First-principles data

formula & space group & case & theory & remark & result & experiment \\
\hline
copper nickel oxide (CuNi$_{3}$O$_{6}$) & Cmmm & double counting: following, bands: pbesol, kelvin: 600 & PBEsol+DMFT at 600 K with no U on the anions, paramagnetic & with its metals' d counts shifted unequally & DMFT quasiparticle mass enhancement m*/m$_{b}$ 1.10; electronic specific heat coefficient γ per formula unit from dynamical mean-field theory 7.3 mJ/(mol K²) & - \\
AuCrO4 & P-1 & - & r²SCAN+U & - & atomic volume 11.5 A^3/atom & - \\
barium copper oxide (Ba$_{2}$Cu$_{3}$O$_{5}$) & Cmmm & - & PBEsol+DMFT at 600 K, paramagnetic & - & instantaneous local moment from dynamical mean-field theory 0.910 μB; long-lived local magnetic moment (DMFT) 0.41 μB & - \\
C18S2F10 & P-1 & (11-1) surface & r²SCAN+D4 & - & surface energy per unit area 0.09 J/m² & - \\
α-quartz silicon dioxide & P3$_{2}$21 & - & diffusion Monte Carlo on cohesion (with LDA's fixed nodes) & - & DMC cohesive energy 6.56 eV atom⁻¹ & cohesive energy 6.41 eV per atom (α-quartz) \\
niobium phosphide (Nb$_{3}$P) & I-4 & (110) facet & r²SCAN & - & vacuum work function 3.51 eV & - \\
TiCoRuAl intermetallic & F-43m & - & r²SCAN & - & atomic volume 12.9 A^3/atom & - \\
lithium silver fluoride (Li$_{2}$AgF$_{3}$) & P-3m1 & - & r²SCAN+rVV10 & - & calculated density 5.07 g/cm^3; energy relative to the most stable decomposition products 22 meV per atom; cohesive energy 4.01 eV atom⁻¹ & - \\
calcium manganese germanide (CaMnGe) & P4/nmm & - & r²SCAN & - & atomic volume 21.4 A^3/atom & volume 21.68 Å³/atom (diffraction) \\
Rb2In2As2O & C2/m & - & r²SCAN+rVV10 & - & atomic volume 27.0 A^3/atom & - \\
HgAl$_{2}$Sb$_{2}$O$_{7}$ & R32 & - & AFQMC on cohesion (with the RPA's size correction) & - & AFQMC cohesive energy 4.65 eV atom⁻¹; proportion of the cohesion energy arising from correlation effects 42.2 % & - \\
crednerite CuMnO$_{2}$ & - & - & r²SCAN+U+rVV10 & - & heat of formation -1.50 eV atom⁻¹ & - \\